DFT results

When a (010) slab of bismuth gallium oxide BiGaO3 in Pmc21, #26 (thickness t = 17.6 Å) is calculated with HISS, the calculated electronic band gap is 2.9 eV.
When a sheet of Li2IrCl6 in R-3 (1 layer) is calculated with HSE (remark: doubtful), the calculated electronic band gap is 1.2 eV.
We ran GGA-PBEsol on the lanthanum yttrium arsenide LaY4As5 in C2/m, #12 and found that its calculated electronic band gap is 0.0 eV.
When NiOsAl4B4 in P4/m is calculated with HSE12+SOC, the calculated electronic band gap is 0.0 eV.
We ran HSE on ZnAl2SiAs4 in I-42m, #121 and found that its calculated electronic band gap is 2.0 eV.
We ran GGA-PBEsol on BaAg4Zn intermetallic in P-6m2, #187 and found that its calculated electronic band gap is 0.0 eV.
When Fe3Ni4 intermetallic in Immm, #71 is calculated with DFT-LDA, the calculated electronic band gap is 0.0 eV.
When Sb2Se2Te in Cm, #8 is calculated with GW (G₀W₀@HSE06), the calculated electronic band gap is 0.7 eV.
We ran r2SCAN+SOC on Ti2W2C3 in C2/m and found that its calculated electronic band gap is 0.0 eV.
When the rubidium lithium rhodium hydride Rb2LiRhH6 in P-3m1, #164 is calculated with HSE, the calculated electronic band gap is 4.7 eV.
Measurements on bulk PbSnO3 (Fd-3m) find a band gap of 2.8 eV (powder, UV-vis diffuse reflectance). We ran WC on a (100) slab of lead metastannate in C2/m, #12 (thickness t = 12.6 Å) and found that its calculated electronic band gap is 2.1 eV.
We ran PBE0 on Pb4Sn4S2TeSe5 in Pm, #6 and found that its calculated electronic band gap is 0.9 eV.
When a (110) slab of CrMn2Ni intermetallic in P4/mmm, #123 (thickness t = 8.2 Å) is calculated with r²SCAN (remark: doubtful), the calculated electronic band gap is 0.0 eV.
We ran HSE on a (100) slab of Nb6WPd intermetallic in I4/mmm, #139 (thickness t = 4.6 Å) and found that its calculated electronic band gap is 0.0 eV.
We ran HSE on a (010) slab of tantalum niobium phosphide Ta2NbP in Cmcm, #63 (thickness t = 14.4 Å) and found that its calculated electronic band gap is 0.0 eV.
We ran r2SCAN+D3(BJ) on Hf2PtSe3Te3 in Cm, #8 and found that its calculated electronic band gap is 0.4 eV.
We ran GGA-PBEsol on Na3Cu3P2S8 in P1 and found that its calculated electronic band gap is 1.8 eV.
In experiments on InTe (I4/mcm), the band gap is 0.4 eV (tetragonal TlSe-type, 77 K, scanning tunnelling spectroscopy). When indium monotelluride in I4/mcm, #140 is calculated with HSE, the calculated electronic band gap is 0.0 eV.
We ran HSE on the (11-20) surface of LaTaSi3 in P63/mmc (6.2 Å film) and found that its calculated electronic band gap is 0.0 eV.
We ran GGA-PBEsol on Cu2SiTe3 in Cc, #9 and found that its calculated electronic band gap is 0.2 eV.
We ran r2SCAN+SOC on the hafnium tungsten silicide Hf2WSi2 in P4/mbm, #127 and found that its calculated electronic band gap is 0.0 eV.
We ran DFT-LDA on a (010) slab of calcium tin telluride CaSn2Te3 in Immm, #71 (thickness t = 9.4 Å) and found that its calculated electronic band gap is 0.6 eV.
We ran HSE on a two-dimensional crystal of indium gallium chloride InGaCl6 and found that its calculated electronic band gap is 5.5 eV.
When a (110) slab of yttrium rhodium germanide YRhGe in Pnma, #62 (thickness t = 9.1 Å) is calculated with r²SCAN, the calculated electronic band gap is 0.0 eV.